Q: What does DFT (PBE) give for Ga₂BAs₃ (P3m1, no. 156) (+2% biaxial strain in the (0001) plane, other dimensions held)?
A: The average nearest-neighbor distance is 2.317 Å, the minimum first-shell coordination distance d_min of As is 2.087 Å and the distance from arsenic to the furthest atom in its first coordination sphere is 2.505 Å.

Task: estimate the DFT (PBE) result for MgCo6P4 (P-6m2).
Answer: E_f -0.65 eV atom⁻¹

Q: What does PBE+U give for Hf₂ZrTiS₈ (Pmm2, no. 25) (at 4.5 GPa)?
A: The orientationally averaged effective hole mass (harmonic average) is 0.365 m₀.

Task: estimate the DFT (PBEsol) result for NaFeO₂ (sodium ferrite) (C2/m, no. 12) (-2% biaxial strain in the (001) plane).
Answer: a-axis length 5.223 Å, unit-cell parameter c 5.627 Å, ρ_calc 4.567 g cm⁻³ and relative change in the (001) interplanar spacing 0.928 %
In the lab, unstrained NaFeO2 (phase not stated) shows a density of 4.05 g/cm³.

Q: What does DFT (PBE) give for Ga₅P₂As₂Sb (R3m, no. 160) (-3% biaxial strain in the (0001) plane)?
A: The strain energy per atom is 20.59 meV/atom and the ⟨σ∥⟩ (tension positive) is -4.602 GPa.

Task: estimate the PBE+U result for K₂Co₂Ge₂O₇ (Ama2, no. 40).
Answer: maximum local spin moment 2.680 Bohr magnetons

Q: What does PET-OMAD-S (machine-learned potential) give for GaAl₂P₃ (P3m1, no. 156) (-0.5% biaxial strain in the (11-20) plane)?
A: The strain energy per atom is 0.513 meV/atom and the ⟨σ∥⟩ (tension positive) is -0.818 GPa.

Task: estimate the MACE-MPA-0 (machine-learned potential) result for Hf₃TiCN₃ (I4mm, no. 107).
Answer: B0 287 GPa

Q: What does r2SCAN+D3(BJ) give for CaSn2ZnO4 (P4mm) (at 2 GPa)?
A: The a-axis length is 3.913 Å, the unit-cell parameter c is 7.491 Å, the ρ_calc is 5.889 g cm⁻³, the average nearest-neighbor distance is 2.126 Å and the mean bond length between the Ca site and its 4 nearest neighbours is 2.258 Å.

Task: estimate the r2SCAN meta-GGA result for elpasolite cesium sodium lanthanum chloride (Fm3̄m, no. 225) (remark: doubtful: it includes the strain energy of another functional's geometry).
Answer: E_f -2.47 eV atom⁻¹
In experiments on Cs2NaLaCl6 (Fm-3m), the formation enthalpy is -2391 kJ/mol (ideal cryolite (elpasolite), cubic, single crystal, 298 K, solution calorimetry with thermochemical cycle).

Task: estimate the r2SCAN meta-GGA result for Ag₂Cu₇Sn₂Bi (P3m1, no. 156).
Answer: density of states within about 0.4 eV of the Fermi energy 0.227 states/eV per atom

Q: What does PET-OMat-S (machine-learned potential) give for In3GaAs4 (R3m)?
A: The E_f is -0.24 eV atom⁻¹.

Q: What does GW (G₀W₀@PBEsol) give for HfSiO₄ (hafnium silicate) (Cmmm, no. 65)?
A: The theoretical VBM–CBM gap is 3.75 eV.
In the lab, HfSiO4 (amorphous) shows a band gap of 6.0 eV.

Q: What does DFT (PBEsol) give for Ta2NbWO8 (Imm2) (+1.6% biaxial strain in the (001) plane)?
A: The V/N is 11.7 Å³/atom.

Q: What does DFT (PBE) give for Au₅Ag₂ (R3̄m, no. 166) (-1.5% biaxial strain in the (0001) plane)?
A: The a-axis length is 2.874 Å, the unit-cell parameter c is 51.71 Å, the ρ_calc is 16.16 g cm⁻³, the average nearest-neighbor distance is 2.874 Å, the minimum first-shell coordination distance d_min of Au is 2.874 Å and the distance from gold to the furthest atom in its first coordination sphere is 2.997 Å.

Q: What does DFT (PBEsol) give for ordered CuCl₀.₂₅I₀.₇₅ (Cm, no. 8)?
A: The a-axis length is 15.14 Å, the lattice parameter b is 4.111 Å, the unit-cell parameter c is 7.041 Å, the ρ_calc is 5.721 g cm⁻³, the average nearest-neighbor distance is 2.445 Å and the angle between the a and c axes of the conventional cell is 117.4 deg.

Task: estimate the PET-OMAD-S (machine-learned potential) result for ScGa2AlO6 (R3).
Answer: V/N 9.8 Å³/atom

Q: What does vdW-DF-C09 give for SnGeSeTe (Pmn21) (+3% biaxial strain in the (010) plane)?
A: The theoretical VBM–CBM gap is 0.59 eV.

Task: estimate the DFT-LDA result for Si2CGe (R3m) (+1.5% uniaxial strain along [0001]).
Answer: total density of states (TDOS) at EF 0.210 states/eV per atom, average Fermi velocity 8.442 10⁵ m/s, strain energy per atom 2.031 meV/atom and uniaxial tensile stress (negative in compression) 3.389 GPa

Q: What does rev-vdW-DF2 give for 3R-WS2 (R3m) (-1% biaxial strain in the (10-10) plane)?
A: The V/N is 17.6 Å³/atom.
In experiments on unstrained WS2 (R3m), the volume is 17.74 Å³/atom (diffraction).

Q: What does r2SCAN meta-GGA give for Rb₃MnCo₂F₉ (P6₃/mmc, no. 194)?
A: The magnetic moment per atom is 0.73 μ_B/atom.

Q: What does vdW-DF-cx give for MoVS₄ (P6̄m2, no. 187) (at 2 GPa)?
A: The magnetic moment per atom is 0.11 μ_B/atom.

Q: What does r2SCAN meta-GGA give for WNbCSi (R3m, no. 160)?
A: The E_f is -0.14 eV atom⁻¹.

Q: What does DFT-LDA give for HgSnNAs (P3m1)?
A: The E_f is 0.38 eV atom⁻¹.

Task: estimate the DFT (PBE) result for ordered Cd₀.₅Hg₀.₅S (R3m, no. 160) (-0.5% uniaxial strain along [11-20]) (remark: without LO-TO splitting).
Answer: ω_max(Γ) 274 cm⁻¹

Q: What does r2SCAN meta-GGA give for a sheet of HfSnS4?
A: The theoretical direct band gap is 1.448 eV.

Q: What does DFT (PBEsol) give for TaVCN (R3m, no. 160)?
A: The density of states within about 0.2 eV of the Fermi energy is 0.420 states/eV per atom and the average Fermi velocity is 4.703 10⁵ m/s.

Task: estimate the MACE-MPA-0 (machine-learned potential) result for HfNb₅N₆ (C2/m, no. 12).
Answer: VRH shear modulus G 96.15 GPa, Young's modulus (Voigt–Reuss–Hill average) 259.6 GPa, Poisson's ratio (Voigt–Reuss–Hill average) 0.350, longitudinal acoustic velocity (polycrystalline average) 6.810 km/s, polycrystalline shear wave velocity 3.274 km/s and Debye temperature derived from elastic moduli 489.6 K

Task: estimate the r2SCAN+rVV10 result for face-centered cubic lead.
Answer: V/N 30.5 Å³/atom
Measurements on it find a volume of 30.32 Å³/atom (diffraction).

Q: What does r2SCAN meta-GGA give for TaVMoO8 (Cm) (-4.5% biaxial strain in the (100) plane)?
A: The V/N is 12.6 Å³/atom.

Q: What does PET-OMat-S (machine-learned potential) give for alpha-silicon nitride (+1.5% biaxial strain in the (11-20) plane)?
A: The strain energy per atom is 6.516 meV/atom and the ⟨σ∥⟩ (tension positive) is 6.606 GPa.

Task: estimate the DFT (PBE) result for zinc-blende cadmium telluride (F4̄3m, no. 216) (+2.4% uniaxial strain along [111]).
Answer: V/N 36.3 Å³/atom
As measured, unstrained CdTe (F-43m) has a volume of 34.01 Å³/atom (diffraction).